When AgBiC2O6 (R-3, #148) is calculated with r2SCAN+rVV10, the volume is 12.8 Å³/atom. When Y3GaS6 (Cmc21) is calculated with r²SCAN, the formation energy is -2.02 eV/atom. We ran r²SCAN on BeGaMnPt (I-4m2, #119) and found that its net magnetic moment is 0.00 μB/atom. We ran r2SCAN+rVV10 on ClFeO (Imma, #74) and found that its largest atomic moment is 3.60 μB, its magnetisation is 0.00 T and its lead of parallel spins over the best other order is -274.5 meV per magnetic atom. When BHoNbS (P6_3mc, #186) is calculated with GGA-PBE, the bulk modulus is 132 GPa. We ran r2SCAN+rVV10 on CuO4SrTe (Cc, #9) and found that its density is 5.52 g/cm³ and its cohesive energy is 4.51 eV/atom. We ran r²SCAN on FeNi5 (P6_322, #182) and found that its formation energy is -0.05 eV/atom. We ran r²SCAN on HfPbSe4Tl2 (C2/c, #15) and found that its density is 8.04 g/cm³, its energy above competing phases is -10 meV/atom and its cohesive energy is 3.89 eV/atom. We ran r2SCAN+U+rVV10 on I6MnTi2 (P-31m, #162) and found that its net magnetic moment is 0.00 μB/atom. When GaIr2Zr (I4/mmm, #139) is calculated with GGA-PBE, the net magnetic moment is 0.00 μB/atom. We ran r2SCAN+D3 on gamma-BrCu and found that its volume is 22.1 Å³/atom. In experiments on it, the volume is 23.09 Å³/atom (diffraction). When Ba3Bi2Mg (I4/mmm, #139) is calculated with GGA-PBE, the volume is 40.7 Å³/atom.